First-principles data

AuNi$_{2}$InSn$_{4}$ in P$\bar{3}$m1, +1% biaxial strain parallel to (11$\bar{2}$0) | PBEsol | average volume per atom 20.5 A^3/atom
ZnAl$_{4}$P$_{4}$S in R3m | HSE06 | average electron effective mass 0.35 m_e
Co2Ni2Cu3 in Imm2, at 16 GPa | PBEsol | maximum first-shell bond length around nickel 2.447 Å | volume change -6.472 %
germanium monosulfide in P2$_{1}$/m | rev-vdW-DF2 | average volume per atom 20.6 A^3/atom; vs expt.: GeS (Pnma): volume 20.54 Å³/atom (diffraction)
Ni$_{4}$SnSb in P4mm, under +4.5% shear between [001] and [110] | HSE06 | near-Fermi-level density of states (DOS, window half-width ≈ 0.2 eV) 0.413 states/eV per atom | E$_{strain}$ -4.450 meV per atom | shear stress -2.268 GPa
CaCoSn in P4/nmm | PBEsol+DMFT | largest lasting magnetic moment of any d shell in the paramagnetic regime 0.468 Bohr magnetons | maximum equal-time d-shell moment 1.439 Bohr magnetons | quasi-particle mass in units of the bare band mass 1.747
AuInSTe in R3m | PBEsol | softest optical mode frequency at q = 0 (negative if unstable) 20.49 cm-1
GeCl$_{3}$ in R$\bar{3}$, under an applied pressure of 4 GPa | mBEEF | median optical excitation energy 9.429 eV
La$_{4}$PtCu$_{2}$Pd in Pmm2 | PBEsol | near-Fermi-level density of states (DOS, window half-width ≈ 0.2 eV) 0.981 states/eV per atom
Cu$_{4}$Al in P2$_{1}$3, (001) plane strained biaxially by +3%, remaining dimensions unchanged | PBEsol | reflectance at 589 nm 68.74 % | optical constant n at 589 nm 2.385 | extinction coefficient κ (λ = 589 nm) 4.366 | optical constant n at 193 nm 1.104 | extinction coefficient κ (λ = 193 nm) 1.765
C$_{2}$H$_{8}$N$_{6}$NiS$_{2}$ in P2$_{1}$/c, under an applied pressure of 1 GPa | r2SCAN+rVV10 (remark: doubtful) | hole effective mass m$_{h}$* harmonically averaged over directions 4.317 m_e
CrHfTaC$_{3}$ in Imm2 | SevenNet-0 (machine-learned potential) | polycrystalline shear modulus in the Voigt-Reuss-Hill approximation 117.5 GPa | Hill Young's modulus E$_{H}$ 306.8 GPa | Poisson's ratio (Voigt–Reuss–Hill average) 0.305 | polycrystalline longitudinal sound velocity 6.104 km s⁻¹ | transverse wave speed c$_{T}$ in a polycrystalline solid 3.231 km s⁻¹ | elastic Debye temperature θ$_{D}$ 483.5 K
wurtzite cadmium telluride | LDA | hole effective mass m$_{h}$* harmonically averaged over directions 0.159 m_e; vs expt.: CdTe (zincblende, F-43m): hole mass 0.66 m_e
Mg$_{2}$Ga$_{6}$N in Fm$\bar{3}$m | PBEsol | C11 42.97 GPa | C12 53.21 GPa | C44 0.98 GPa
CuInSiTe$_{4}$ in I$\bar{4}$ | HSE06 | average volume per atom 31.8 A^3/atom
C$_{5}$H$_{5}$Cl$_{3}$Ti in P2$_{1}$/m, under an applied pressure of 2 GPa | r2SCAN+D3(BJ) | length of lattice vector a 6.139 Å | unit-cell edge length b 10.08 Å | lattice parameter c 6.293 Å | density 2.088 g cm⁻³ | average nearest-neighbor distance ⟨d$_{NN}$⟩ 1.404 Å | min. Ti–1NN distance 2.216 Å; vs expt.: C5H5Cl3Ti (P21/m): a = 6.589, b = 10.395, c = 6.69 Å (296 K, X-ray diffraction, on the paper's own axes)
SrPd$_{2}$ZnAl in I$\bar{4}$m2 | r2SCAN | incompressibility 78 GPa
Ba$_{2}$Pd$_{2}$SeS$_{3}$ in P$\bar{1}$ | HSE12 (remark: doubtful: it includes the strain energy of another functional's geometry) | energy relative to the ordered Pm structure -3.696 meV per atom
Cr5Co in Cmmm | PBEsol (remark: doubtful) | near-Fermi-level density of states (DOS, window half-width ≈ 0.2 eV) 0.768 states/eV per atom | spin polarization near the Fermi level 41.64 % | maximum site-projected spin moment 1.132 Bohr magnetons
SrIrRhO$_{6}$ in P$\bar{3}$1c | LDA (remark: doubtful: it includes the strain energy of another functional's geometry) | energy relative to the ordered P312 structure 0.397 meV per atom
SbGaO$_{3}$ in Pm$\bar{3}$m | mBEEF | average electron effective mass 0.18 m_e
KLaAs in Imm2, under an applied pressure of 2 GPa | r2SCAN | near-Fermi-level density of states (DOS, window half-width ≈ 0.2 eV) 0.488 states/eV per atom
NiRh$_{3}$Co$_{4}$ in P4mm | GAM | net spin moment 1.32 μ_B/atom
UIr2Ge2 in I4/mmm, +3% biaxial strain in the (001) plane | PBEsol (remark: not the ground state) | near-Fermi-level density of states (DOS, window half-width ≈ 0.2 eV) 1.934 states/eV per atom | spin polarization near the Fermi level 72.52 % | maximum site-projected spin moment 2.068 Bohr magnetons | E$_{strain}$ 27.32 meV per atom | mean biaxial stress (tension positive) 8.084 GPa
RbLiGeF$_{6}$ in P312 | BEEF-vdW | incompressibility 27 GPa
Ti$_{5}$C$_{4}$N in Immm, +2.25% biaxial strain parallel to (010) | r2SCAN | length of lattice vector a 3.120 Å | unit-cell edge length b 4.265 Å | lattice parameter c 15.61 Å | density 4.819 g cm⁻³ | average nearest-neighbor distance ⟨d$_{NN}$⟩ 2.133 Å | min. N–1NN distance 2.133 Å
KLi$_{2}$IrH$_{6}$ in P$\bar{3}$m1 | LDA | softest optical mode frequency at q = 0 (negative if unstable) -329.5 cm-1
ScInSe$_{2}$ in R3m | PET-OMAD-S (machine-learned potential) (remark: without LO-TO splitting) | ω$_{max}$(Γ) 268 cm-1
La2GeCl2 in R-3m | rev-vdW-DF2 | hole effective mass m$_{h}$* harmonically averaged over directions 0.822 m_e
CsTlHg$_{2}$Sb$_{2}$ in P$\bar{3}$m1 | PBEsol | incompressibility 26 GPa
Ca$_{3}$La$_{6}$BC$_{2}$Ga$_{3}$ in C2/m, keeping the Ca$_{3}$La$_{6}$BC$_{2}$Sn$_{3}$ lattice | r2SCAN | near-Fermi-level density of states (DOS, window half-width ≈ 0.4 eV) 0.941 states/eV per atom
Cu$_{3}$In$_{2}$Sb in P4/mmm | PBEsol | formation energy 0.18 eV atom⁻¹